According to AM05, substitutional antimony (Sb_Cu) in fcc Cu (substitution level 1/27) (remark: doubtful: it includes the strain energy of another functional's geometry) has a substitution energy of 0.55 eV.

According to r2SCAN meta-GGA, Ti5V3Al2N6 in P3m1 has a ΔHf of -1.42 eV/atom.

At the DFT-LDA level, a neutral missing germanium atom (V_Ge) (site 1 of 5) in ordered Ge1.25Si1.75C in P1 (32-atom host supercell) shows an electronic DOS in a window of about ±0.4 eV centered on the Fermi energy of 0.175 states/eV per atom.

At the HSE06 hybrid DFT level, hexagonal WO3 in P6/mmm shows a computed largest gap near EF of 1.722 eV and a computed HOMO-LUMO gap of 1.722 eV. In the lab, WO3 (P6/mmm) shows a band gap of 2.81 eV (nanostructure, UV-vis diffuse reflectance).

At the DFT (PBEsol) level, a neutral missing indium atom (V_In) (site 1 of 4) in In4NP2As in Pm (32-atom simulation cell, with respect to the elemental phases) shows an E_form of 2.66 eV.

According to r2SCAN meta-GGA, the Fr3Bi (110) surface in Fm-3m (13.3 Å slab) has a conduction band minimum below the vacuum level of 1.99 eV.

At the DFT (PBEsol) level, TiSbTe in Immm shows an atomic volume of 22.4 A^3/atom.

At the DFT (PBEsol) level, the Mg4In3 (0001) surface in P63/m (10.6 Å slab) shows a surface formation energy of 0.47 J/m².

According to r2SCAN meta-GGA, iridium on the tantalum site (Ir_Ta) in Ba2BiTaO6 in R-3 (substitution level 1/4) has a total spin moment ms of the cell of 2 μB and a maximum local spin moment of 1.022 μB.

At the PBEsol+DMFT level, a neutral V vacancy in TaNb2VN4 in P3m1 (32-atom cell) shows a largest long-lived d-shell local moment in the paramagnetic state of 0.509 μB and a largest instantaneous d-electron local moment of 1.748 μB.

According to r2SCAN meta-GGA, the Cu2SiS3 (010) surface in Fdd2 (16.5 Å slab) has a surface formation energy of 0.47 J/m².

At the HSE06 hybrid DFT level, the (110) surface of ZnGeN2 in I-42d (9.6 Å film) shows an average nearest-neighbour interatomic distance of 1.859 Å, a geometric slab thickness excluding atomic radii of 8.464 Å and a smallest interatomic separation of 1.736 Å.

At the r2SCAN meta-GGA level, the TiFe2Al5 (100) surface in I4/mmm (5.9 Å slab) shows a vacuum work function of 4.37 eV.

At the HSE03 level, the Ti2RuNiGe2 (100) surface in Pmn21 (7.6 Å slab) shows an electronic DOS in a window of about ±0.2 eV centered on the Fermi energy of 0.546 states/eV per atom.

According to DFT (PBEsol), the CdZnSSe (100) surface in Pmn21 (4.0 Å slab) has a VBM depth below vacuum of 6.09 eV.

According to r2SCAN+rVV10, a neutral Mn vacancy in AgMnO2 in C2/m (36-atom cell) (remark: not the ground state) has a total spin moment ms of the cell of 29 μB and a maximum local spin moment of 3.493 μB.

According to PET-MAD-S 1.6 (machine-learned potential), Nb2Ta2VAl in C2/m has a transverse wave speed cT in a polycrystalline solid of 2.722 km s⁻¹ and a Debye temperature ΘD from the average sound velocity of 349.4 K.

According to HSE06 hybrid DFT, BaMgCu2Si2 in P-3m1 has an elastic stiffness coefficient c33 of 117.2 GPa, an elastic stiffness coefficient c44 of 37.13 GPa and a Poisson's ratio (Hill) of 0.228.

At the mBEEF level, antimony on the silicon site (Sb_Si) in Co3Si2 in P-3m1 (substitution level 1/12) (remark: doubtful: it includes the strain energy of another functional's geometry) shows a substitution energy of 2.18 eV.

According to DFT (PBEsol), hexagonal Mn3Ge in P63/mmc has an electronic DOS in a window of about ±0.4 eV centered on the Fermi energy of 1.229 states/eV per atom, a spin polarization near the Fermi level of 40.00 % and a maximum local spin moment of 1.463 μB. In the lab, Mn3Ge (P63/mmc) shows an ordered moment of 2 μB (hexagonal, for Mn, neutron diffraction).

At the LDA (VWN) level, ordered MgTe0.5S0.5 in Cmmm shows a computed bandgap of 2.05 eV.

At the r2SCAN meta-GGA level, the EuI2 (001) surface in Pnma (8.2 Å slab) shows a maximum local spin moment of 6.974 μB.

According to DFT-LDA, the CoAu2Zn5 (100) surface in I4/mmm (9.8 Å slab) (remark: doubtful: it includes the strain energy of another functional's geometry) has a surface formation energy of 1.93 J/m².

According to DFT (PBEsol), neutral antisite yttrium on the cobalt sublattice (Y_Co) (site 5 of 5) in YZr2Co9 in R3m (36-atom simulation cell, with respect to the elemental phases) has an E_form of 2.24 eV.

At the DFT (PBEsol) level, a neutral missing nitrogen atom (V_N) (next to 1 Al and 5 Ta) in Ta2MoAlN2 in P4/nmm (48-atom host supercell) shows an electronic DOS in a window of about ±0.4 eV centered on the Fermi energy of 0.348 states/eV per atom.

According to r2SCAN+rVV10, a neutral O vacancy (3-fold site) in Sc6IrO12 in R-3 (38-atom cell) has a total spin moment ms of the cell of 4 μB and a maximum local spin moment of 1.000 μB.

According to r2SCAN meta-GGA, calcium on the copper site (Ca_Cu) in L10 AuCu in P4/mmm (substitution level 1/16) has a unit-cell edge length a of 2.857 Å, a cell parameter along the c axis of 3.670 Å, a mean distance between the dopant and its 12 nearest neighbours of 2.869 Å and a lattice volume change on a per-atom basis of 3.127 %.

At the DFT-LDA level, Au substituting for Pt in RhPtSi in F-43m (1 in 8) shows a substitution energy of 0.96 eV.

According to DFT (PBEsol), V3W6Cr2 in C2/m (remark: without LO-TO splitting) has a highest optical phonon frequency at Γ of 318 1/cm.

According to r2SCAN+SOC, hafnium on the titanium site (Hf_Ti) in CaTiSb2 in R-3m (x_Hf = 25%) has an electronic DOS in a window of about ±0.4 eV centered on the Fermi energy of 0.381 states/eV per atom.

According to r2SCAN meta-GGA, neutral antisite silicon on the germanium sublattice (Si_Ge) (next to 4 Si) in Ge4Si9C in Cm (28-atom host supercell) has an electronic DOS in a window of about ±0.4 eV centered on the Fermi energy of 0.057 states/eV per atom.

At the DFT-LDA level, the Ni2Se3 (0001) surface in R-3c (5.2 Å slab) shows a magnetic moment of 0.20 μB/atom.